Calculated properties

According to HSE06@PBE, Bi2Sb2Se3TeS2 (Pm) has a theoretical band gap of 0.4 eV.
At the PBEsol+U level, the (100) surface of TiRuO4 (Cmmm) (t_film = 6.5 Å) shows a theoretical band gap of 0.0 eV.
According to HSE06, the (111) surface of cuprite-type silver oxide (t_film = 10.9 Å) has a theoretical band gap of 1.5 eV. Measurements on bulk Ag2O (Pn-3m) find a band gap of 1.2 eV.
At the PBEsol level, the (11-20) surface of V2CO (R-3m) (4.4 Å film) shows a theoretical band gap of 0.0 eV.
According to HSE06, In2AlGaO6 (R3) has a theoretical band gap of 3.5 eV.
At the r²SCAN+D3(BJ) level, a sheet of WSeTe (Pnma) (2 layers) shows a theoretical band gap of 1.3 eV.
At the PBE level, the (100) surface of NbTa (Cmmm) (t_film = 8.2 Å) shows a theoretical band gap of 0.0 eV.
According to HSE06@PBE, GeSiO4 (P21/c) has a theoretical band gap of 4.6 eV.
At the LDA level, the (001) surface of reidite (zirconium silicate) (I41/a) (t_film = 5.3 Å) shows a theoretical band gap of 4.0 eV. Experiment gives bulk ZrSiO4 (phase not stated) a band gap of 6.5 eV.
According to HSE06@PBE, wurtzite indium phosphide (P63mc) has a theoretical band gap of 1.3 eV. Measurements on InP (P63mc) find a band gap of 1.42 eV (nanostructure, 300 K, photoluminescence).
At the vdW-DF-cx level, a sheet of HfZrS4 (C2/m) (layer count 2) shows a theoretical band gap of 1.1 eV.
At the HSE06@PBE level, the (11-20) surface of In3AlP4 (P3m1) (t_film = 6.1 Å) shows a theoretical band gap of 1.9 eV. Experiment gives In3AlP4 (alloy, P63mc) a band gap of 2.05 eV (nanostructure, 300 K, cathodoluminescence).